Rh8V, thin (100)-oriented layer, ~8 Å thick ({110} of the parent cubic lattice), outermost Rh replaced by Co
functional: DFT-LDA
remark: doubtful
theoretical band gap: 0.00 eV

Rb4OBr2 [I4/mmm, tetragonal]
functional: PBE0-1/3
theoretical band gap: 3.11 eV

V2BiYO8 [I-4m2, tetragonal], (1 0 0) face, 10.8 Å thin film
functional: r²SCAN+rVV10
theoretical band gap: 3.01 eV
observed: bulk Bi0.5Y0.5VO4 (alloy, I41/amd): band gap = 2.7 eV (diffuse reflectance onset)

KC2N2Br [C2/m, monoclinic]
functional: GGA-PBEsol
theoretical band gap: 5.32 eV

Al3YO6, thin (100)-oriented layer, around 10 Å in thickness, indices relative to the ordered structure's axes, outermost Al exchanged for Sc
functional: HISS
theoretical band gap: 2.62 eV

VCoS3 [P2_1/m, monoclinic]
functional: PBEsol+DMFT
theoretical band gap: 0.00 eV

Co4RuZr5 [P4/mmm, tetragonal]
functional: HSE06 hybrid DFT
theoretical band gap: 0.00 eV

Cu2NiPd [R-3m, rhombohedral]
functional: HSE06 hybrid DFT
theoretical band gap: 0.00 eV

SnCu2S3 [Imm2, orthorhombic], (0 1 0) face, 22.8 Å thin film
functional: HSE06 hybrid DFT
remark: doubtful
theoretical band gap: 0.65 eV

N2S3Cl2 [P2_1, monoclinic], free-standing 2D crystal, 3 layers thick
functional: HSE06+D3
theoretical band gap: 2.39 eV

AgW [Cmme, orthorhombic], (1 0 0) face, 6.3 Å thin film
functional: HSE06 hybrid DFT
theoretical band gap: 0.00 eV

MoNb2Si2 [P4/mbm, tetragonal]
functional: PBEsol+DMFT
theoretical band gap: 0.00 eV

CuAu2Ti [P4/mmm, tetragonal], (1 1 0) face, 8.4 Å thin film
functional: HSE06 hybrid DFT
theoretical band gap: 0.00 eV

ordered In0.25Ga0.75Se [Cm, monoclinic], free-standing 2D crystal, 2 layers thick
functional: DFT-LDA
theoretical band gap: 1.19 eV

UPS [P4/nmm, tetragonal], (1 0 0) face, 14.8 Å thin film
functional: GGA-PBEsol
theoretical band gap: 0.00 eV
observed: bulk UPS (P4/nmm): band gap = 0 eV (metallic, no gap)

RhCaP [P2_13, cubic], (0 0 1) face, 6.1 Å thin film
functional: HSE06 hybrid DFT
theoretical band gap: 0.00 eV